| Compound | Space group | Case | Theory | Remark | Result | experiment |
|---|---|---|---|---|---|---|
| orthorhombic B2 Ga1 N2 Sb1 | #42 | lattice parameters set to GaB2N2As values | rev-vdW-DF2 | - | computed band gap 0.00 eV | - |
| trigonal Cr1 N6 Nb3 Zr2 | #156 | - | DFT-LDA | doubtful: it includes the strain energy of another functional's geometry | formation energy -1.47 eV per atom | - |
| ScMn2Zn4 | I4/mmm | - | r²SCAN+rVV10 | not the ground state | density of states within about 0.2 eV of the Fermi level 0.506 states/eV per atom; spin polarisation near the Fermi level -37.96 %; largest spin moment on one atom 3.806 μB | - |
| tetragonal Co3 Ga6 Ni2 Rh1 | #139 | +3% (110) biaxial strain | SevenNet-0 (machine-learned potential) | - | volume 12.7 Å³ per atom | - |
| orthorhombic Mn3 N1 Sn1 | #63 | - | GGA-PBEsol | - | bulk modulus 155 GPa | - |
| tetragonal Se3 Sn2 Zn1 | #139 | - | r²SCAN | - | density of states within about 0.2 eV of the Fermi level 0.103 states/eV per atom | - |
| stannite-type Cu2ZnSiTe4 | - | -3% (110) biaxial strain | PET-OMat-S (machine-learned potential) | - | energy relative to the unstrained cell 14.58 meV/atom; mean in-plane stress, positive in tension -2.862 GPa | - |
| zircon-type ScVO4 | - | +1.5% (110) biaxial strain | HSE | - | computed smallest direct gap 4.171 eV; energy relative to the unstrained cell 3.460 meV/atom; mean in-plane stress, positive in tension 3.273 GPa | unstrained ScVO4 (I41/amd): optical gap = 3.49 eV (77 K, lowest band of the luminescence excitation spectrum) |
| Ca2FeRu3Si2P2 | Iba2 | - | PET-OMat-S (machine-learned potential) | - | volume 16.2 Å³ per atom | - |
| L10 PdAu | P4/mmm | - | EAM (force field) | - | volume 15.8 Å³ per atom | - |
| orthorhombic Ge1 La4 P1 Te2 | #74 | 62% unlike-species pairs, Imma ordering | r²SCAN+SOC | doubtful: it includes the strain energy of another functional's geometry | energy relative to the P2/m order 38.92 meV/atom | - |
| tetragonal ordered Ge0.2Si0.8 | #141 | - | DFT-LDA | - | elastic Debye temperature 556.3 K | - |
| monoclinic C2 Mo1 N4 Ru1 Ta4 | #8 | +1% (001) biaxial strain | AM05 | - | volume 11.3 Å³ per atom | - |
| RbVN2 | Fd-3m | - | PET-MAD-S 1.6 (machine-learned potential) | - | bulk modulus 115 GPa | - |
| monoclinic Pt2 Se8 Sn1 Zr1 | #12 | - | HSE | - | computed band gap 1.10 eV | - |
| tetragonal Cu1 In6 Ni1 Pd4 | #139 | - | GGA-PBEsol | - | density of states within about 0.4 eV of the Fermi level 0.309 states/eV per atom; shear modulus (Hill average) 33.77 GPa; Young's modulus (Hill average) 93.31 GPa; elastic constant C11 192.0 GPa; elastic constant C12 75.68 GPa; elastic constant C13 123.1 GPa | - |
| Ag | Im-3m | at 2.5 GPa | HSE | - | density of states within about 0.2 eV of the Fermi level 0.243 states/eV per atom; mean Fermi velocity 16.16 10⁵ m/s | - |
| tetragonal Co1 Cu1 Pt4 Ru2 | #123 | under biaxial strain of -1.5% in the (001) plane, other dimensions fixed | GGA-PBEsol | - | net magnetic moment 0.44 μB per atom | - |
| cubic Ag1 Bi1 Br6 Cs2 | #225 | - | PET-OMat-S (machine-learned potential) | - | volume 37.8 Å³ per atom | - |
| CuC4N6 | P42/mnm | - | PBEsol+SOC | - | largest spin moment on one atom 0.636 μB; largest orbital moment on one atom, in size 0.032 μB | CuC4N6 (Pnnm): ordered moment = 1.05 μB (powder, for Cu) |
| monoclinic C28H22O2S4 | #14 | under 1 GPa | RS-DDH | - | computed band gap 1.90 eV | - |
| monoclinic Ba2 Hf1 Se4 | #11 | sheared by +3.38% between the [100] and [010] axes | GGA-PBEsol | - | computed band gap 1.93 eV | - |
| cubic Ru1 Ta3 | #223 | - | HSE | - | density of states within about 0.2 eV of the Fermi level 0.470 states/eV per atom | - |
| γ-TiCu | P4/nmm | - | PBEsol+D3(BJ)-ATM | - | density of states within about 0.2 eV of the Fermi level 0.580 states/eV per atom; mean Fermi velocity 4.060 10⁵ m/s | - |
| TaNi2Si2 | I4/mmm | - | WC | - | volume 12.7 Å³ per atom | - |
| tetragonal Ir1 Rh5 Ti2 | #139 | - | PET-OMAD-S (machine-learned potential) | - | volume 13.8 Å³ per atom | - |
| rock-salt LaN | #225 | - | HSE | - | computed smallest direct gap 0.748 eV | - |
| moganite (SiO2) | - | +0.8% (010) biaxial strain | r²SCAN | - | lattice constant a 13.92 Å; lattice constant b 4.861 Å; lattice constant c 8.794 Å; density 2.586 g/cm³; mean distance to the nearest neighbour 1.612 Å; shortest distance from O to its first shell of neighbours 1.612 Å | unstrained SiO2 (amorphous, fused quartz glass): density = 2.2 g/cm³ (293 K) |
| trigonal Fe2 Ge1 Rh3 | #164 | lattice parameters set to Fe2Co3Ge values | PBEsol+DMFT | - | largest lasting moment of a d shell in the paramagnet 2.640 μB; largest instantaneous moment of a d shell 2.819 μB | - |
| monoclinic Cs3 P1 S2 Se1 | #8 | 67% unlike-species pairs, Cm ordering | r²SCAN | - | lattice constant a 7.881 Å; lattice constant b 11.04 Å; lattice constant c 6.859 Å; density 3.795 g/cm³; mean distance to the nearest neighbour 2.738 Å | - |
| trigonal Cd1 Mg2 S4 Zn1 | #156 | 40% unlike-species pairs, P3m1 ordering | SCAN+rVV10 | doubtful: it includes the strain energy of another functional's geometry | energy relative to the P3m1 order with 20% unlike pairs 1.060 meV/atom | - |
| trigonal C3 Mo2 Zr4 | #156 | - | PET-OMat-S (machine-learned potential) | - | lowest optical phonon at the zone centre (negative if imaginary) 35.76 cm⁻¹ | - |